PBEsol run on tetragonal IrPt4Al5 [P4/mmm, no. 123] finished: bulk modulus = 210 GPa
optPBE-vdW run on monoclinic Y3Cu4Al2 [C2/m, no. 12] finished: density of states within about 0.2 eV of the Fermi level = 0.731 states/eV per atom
rev-vdW-DF2 run on monoclinic Zr2Pt2Se5Te3 [Pm, no. 6] finished: formation energy = -0.72 eV per atom
LDA run on C54 titanium digermanide [Fddd, no. 70], +3% [100] uniaxial strain finished: volume = 15.6 Å³ per atom [measured: unstrained TiGe2 (Fddd): volume 15.97 Å³/atom (diffraction)]
PET-OMat-S (machine-learned potential) run on La4PdPt3Si4 [P1], Cm order finished: energy relative to the C2 order = 0.046 meV/atom
TPSS run on orthorhombic SnGeO4 [Cmmm, no. 65], (100)-plane biaxial strain: +1.2% finished: hole mass (harmonic mean over directions) = 1.420 m_e, energy relative to the unstrained cell = 2.601 meV/atom, mean in-plane stress, positive in tension = 5.624 GPa
r2SCAN run on CoNi12Au3 [P4/mmm] finished: formation energy = 0.09 eV per atom
LDA run on cubic CaPb3 [Pm-3m, no. 221], (001)-plane biaxial strain: -1% (remark: doubtful) finished: density of states within about 0.2 eV of the Fermi level = 0.456 states/eV per atom, mean Fermi velocity = 4.949 10⁵ m/s
BLYP run on MnFePtNi5 [Amm2] finished: net magnetic moment = 1.18 μB per atom
PET-MAD-S 1.6 (machine-learned potential) run on BaSrHg2Sb2 [P-3m1] finished: volume = 32.0 Å³ per atom
HSE06 run on rhombohedral Pb7SSe5Te [R3m, no. 160] finished: calculated smallest direct gap = 0.866 eV
r2SCAN run on tetragonal Ag2CoAl3 [P4/mmm, no. 123] finished: formation energy = -0.20 eV per atom
HSE06 run on orthorhombic Mn3FeZn2Al2 [Fmmm, no. 69] finished: calculated band gap = 0.00 eV
vdW-DF-C09 run on cubic CrHf2Pd [Fm-3m, no. 225] finished: density of states within about 0.2 eV of the Fermi level = 0.750 states/eV per atom
rVV10 run on rhombohedral neptunyl fluoride [R-3m, no. 166], +1% [11-20] uniaxial strain finished: lattice constant c = 14.85 Å, density = 6.595 g/cm³, mean distance to the nearest neighbour = 2.038 Å, shortest distance from O to its first shell of neighbours = 1.774 Å, longest distance from O to its first shell of neighbours = 1.774 Å, mean transverse strain = -0.307 % [measured: unstrained NpO2F2 (UO2F2 type, R-3m): a = 4.178, c = 15.8 Å; unstrained NpO2F2 (rhombohedral, R-3m): density 6.41 g/cm³]
r2SCAN run on Sr2FeNbO6 [C2/m] (remark: not the ground state) finished: largest spin moment on one atom = 4.068 μB
DD-RSH-CAM run on monoclinic C2H6N4Se2 [P21/c, no. 14], (001)-plane biaxial strain: +1.5% finished: calculated band gap = 3.01 eV
EAM (force field) run on NiPtAu2Ag4 [Pm], +3% biaxial strain in the (001) plane finished: volume = 16.4 Å³ per atom
vdW-DF-cx run on triclinic nitrogen [P-1, no. 2], pressurized to 3 GPa finished: mean electron effective mass = 1.14 electron masses
PBEsol run on A15 V3Co, +2% (110) biaxial strain, out-of-plane dimension fixed finished: density of states within about 0.2 eV of the Fermi level = 0.805 states/eV per atom, energy relative to the unstrained cell = 15.44 meV/atom, mean in-plane stress, positive in tension = 9.727 GPa
r2SCAN run on trigonal Hf2Ni3CuGa2 [P3m1, no. 156], -0.75% [0001] uniaxial strain finished: mean transverse strain = 0.182 %
r2SCAN+rVV10 run on monoclinic V2ReS6 [Cm, no. 8] finished: volume = 17.0 Å³ per atom
HSE06 run on trigonal PbMg5Se4Te2 [P3m1, no. 156] finished: formation energy = -1.10 eV per atom
WC run on cubic Ti5Ir3 [Im-3m, no. 229] finished: volume = 14.8 Å³ per atom